| Crystal | Symmetry | System | Method | Remark | Total magnetic moment per atom [μ_B/atom] | experimental value |
|---|---|---|---|---|---|---|
| tetragonal Mg3MnO4(100) surface | I4/mmm | t_film = 6.4 Å | GGA-PBEsol | not the ground state | 0.62 | - |
| tetragonal Mn2Ga5(100) surface | P4/mbm | t_film = 4.3 Å | BEEF-vdW | - | 0.87 | - |
| monoclinic Hf3VS2Se6 | Cm | sheet, thickness 1 layer | r²SCAN+D3(BJ) | - | 0.09 | - |
| orthorhombic Cr3Pt5 | Cmmm | - | r²SCAN | - | 1.28 | - |
| rhombohedral Zr3VTe8 | R-3m | - | r²SCAN+D3(BJ) | doubtful: the cells may be in different spin or electronic states, so their differences needn't come from the stated change | 0.14 | - |
| GdMnSi | P4/nmm | - | BEEF-vdW | - | 3.10 | saturation moment per atom 1.667 μB (magnetisation) |
| tetragonal Fe4Pd4Ni(100) surface | I4/mmm | t_film = 8.0 Å | HSEsol | doubtful: the cells may be in different spin or electronic states, so their differences needn't come from the stated change | 1.70 | - |
| orthorhombic FeAsO4 | Pmn21 | - | r²SCAN | not the ground state | 0.83 | - |
| tetragonal YMoO4 | I41/amd | - | HISS | - | 0.17 | - |
| orthorhombic CrSn2 | Fddd | - | r²SCAN | not the ground state | 1.25 | - |
| Nb2Co7 | - | (001) film, about 12 Å thick, with Ni for the outermost Co | HSE12s | - | 1.20 | - |
| HfCoNiIn | F-43m | (110) surface, 4.4 Å film | HSEsol | - | 0.12 | - |
| Rh2NiSn | Fm-3m | (110) surface, 8.6 Å film | optPBE-vdW | - | 0.29 | - |
| cubic EuPtGe(001) surface | P213 | t_film = 6.5 Å | HSE06 | - | 2.41 | - |
| rhombohedral Cr2GaN | R3m | - | HSEsol | - | 1.20 | - |
| monoclinic Ag4Cu2Ni3 | Cm | - | r²SCAN-L | - | 0.07 | - |
| rhombohedral Fe2Co2Ge(0001) surface | R-3m | t_film = 8.2 Å | GGA-PBEsol | - | 1.55 | - |
| cubic V4AlSe8(001) surface | F-43m | t_film = 5.0 Å | r²SCAN | - | 0.54 | - |
| triclinic Cu4CoSnSiS7 | P1 | - | r²SCAN | not the ground state | 0.21 | - |
| monoclinic MnAuO3(100) surface | P21/m | t_film = 17.8 Å | r²SCAN+rVV10 | not the ground state | 0.70 | - |
| cubic Hf4Ir4Co4ZnIn3 | P-43m | - | r²SCAN | - | 0.20 | - |
| orthorhombic Ag2NiGaF8(010) surface | Cmmm | t_film = 7.4 Å | GGA-PBEsol | - | 0.12 | - |
| monoclinic Hf2Ti2CrN4 | Cm | - | r²SCAN | - | 0.14 | - |
| tetragonal Cs2CuMnCl6(100) surface | I4/mmm | t_film = 14.4 Å | r²SCAN | - | 0.40 | - |
| hexagonal CoPt5 | P-62m | - | MS-B86bl | - | 0.70 | - |
| triclinic CuCo2As2O8(001) surface | P-1 | t_film = 12.4 Å | HSE06 | - | 0.54 | - |
| orthorhombic HfZrVN3(010) surface | Imm2 | t_film = 4.4 Å | HSE06 | - | 0.38 | - |
| U2AsN2 | P-3m1 | (11-20) surface, 5.7 Å film | LDA | - | 0.48 | - |
| Mn2FeNiGe2 | Amm2 | - | GGA-PBEsol | - | 0.93 | - |
| tetragonal Hf3Mn2Ir(101) surface | P4/mmm | t_film = 12.0 Å | GAM | - | 0.39 | - |
| Pt3Ga | - | (101) film, about 9 Å thick, with Co for the outermost Pt | r²SCAN | - | 0.54 | - |
| Ti2ZrMoSe8 | C2/m | sheet, 1 layer | HSEsol | - | 0.20 | - |